Simulation summary

Task: estimate the r2SCAN meta-GGA result for trigonal Fe₂Ni [#164].
Answer: net magnetization 2.07 μB per atom

Task: estimate the GAM result for rhombohedral F₆Re [#148].
Answer: net magnetization 0.14 μB per atom

Q: What does DFT (PBEsol) give for tetragonal CdCo₄Pt₅ [#123] (lattice fixed to that of Co₄Pt₅Zn)?
A: The net magnetization is 0.88 μB per atom.

Task: estimate the DFT (PBEsol) result for tetragonal ordered HfIrCoGa₀.₅Al₀.₅ [#115] (-2.4% (001) biaxial strain, out-of-plane dimension fixed) (remark: doubtful).
Answer: net magnetization 0.21 μB per atom

Q: What does r2SCAN meta-GGA give for tetragonal IrO₄Sr₂ [#123] ((100) biaxial strain, ε = -3%)?
A: The net magnetization is 0.00 μB per atom.
In the lab, unstrained IrO4Sr2 (I41/acd) shows a saturation moment per atom of 0.02 μB (weak ferromagnetic moment from spin canting, approximate).

Task: estimate the SCAN result for monoclinic H₂MnO₂ [#12].
Answer: net magnetization 0.00 μB per atom

Task: estimate the r²SCAN+rVV10 result for Sr2MnGe2OS6 [P-421m] (spins alternating (100) planes).
Answer: net magnetization 0.00 μB per atom

Q: What does HSE12 give for MnFeZn4 [Immm]?
A: The net magnetization is 1.13 μB per atom.

Q: What does DFT-LDA give for CdI2-type FeBr2 [P-3m1] (spins 120° spiral)?
A: The net magnetization is 0.00 μB per atom.
Experimentally, FeBr2 (P-3m1) has a saturation moment per atom of 1.416 μB (in a saturating field, 4.2 K, magnetization above the metamagnetic transition at 3.15 T).

Q: What does PBEsol+U give for orthorhombic CrSbZr [#62] (under uniaxial strain of +1.6% in the [010] direction, other dimensions fixed)?
A: The net magnetization is 0.00 μB per atom.

Q: What does vdW-DF give for tetragonal Fe₅ScTa₄ [#123]?
A: The net magnetization is 0.28 μB per atom.

Task: estimate the AM05 result for tetragonal FeHfNi₆ [#123].
Answer: net magnetization 0.57 μB per atom

Task: estimate the r2SCAN meta-GGA result for monoclinic AgMnNaTe₂ [#8] (at p = 1 GPa).
Answer: net magnetization 0.00 μB per atom

Task: estimate the DFT (PBEsol) result for tetragonal Co₃FeZn₄ [#123] ((001) biaxial strain, ε = -3%).
Answer: net magnetization 0.73 μB per atom

Q: What does DFT (PBEsol) give for WCo5 [Amm2]?
A: The net magnetization is 0.79 μB per atom.

Task: estimate the HISS result for tetragonal ordered Hf₀.₅Zr₀.₅CoPtZn [#115] (lattice fixed to that of HfZrCo₂Ni₂Zn₂).
Answer: net magnetization 0.25 μB per atom

Q: What does DFT-LDA give for UAl3 [Pm-3m] (+0.75% uniaxial strain along [001]) (remark: not the ground state)?
A: The net magnetization is 0.51 μB per atom.

Q: What does DFT-LDA give for trigonal CoH₂O₂ [#164]?
A: The net magnetization is 0.60 μB per atom.

Task: estimate the r2SCAN meta-GGA result for orthorhombic B₄Mn [#58].
Answer: net magnetization 0.14 μB per atom

Task: estimate the r2SCAN meta-GGA result for monoclinic NbPd₁₀V [#12].
Answer: net magnetization 0.16 μB per atom

Task: estimate the BEEF-vdW result for orthorhombic Cd₂FeHgTe₄ [#25] (uniaxial [010] strain of +2.25%).
Answer: net magnetization 0.01 μB per atom

Task: estimate the HSE06 hybrid DFT result for Co2Pt [Cmcm].
Answer: net magnetization 1.50 μB per atom

Task: estimate the DFT (PBEsol) result for rhombohedral AlCo₂Cu₅ [#166] (uniaxial [0001] strain of +1.5%).
Answer: net magnetization 0.39 μB per atom

Q: What does PBE0-1/3 give for Rb2FeBr5 [I4mm] (remark: not the ground state)?
A: The net magnetization is 0.62 μB per atom.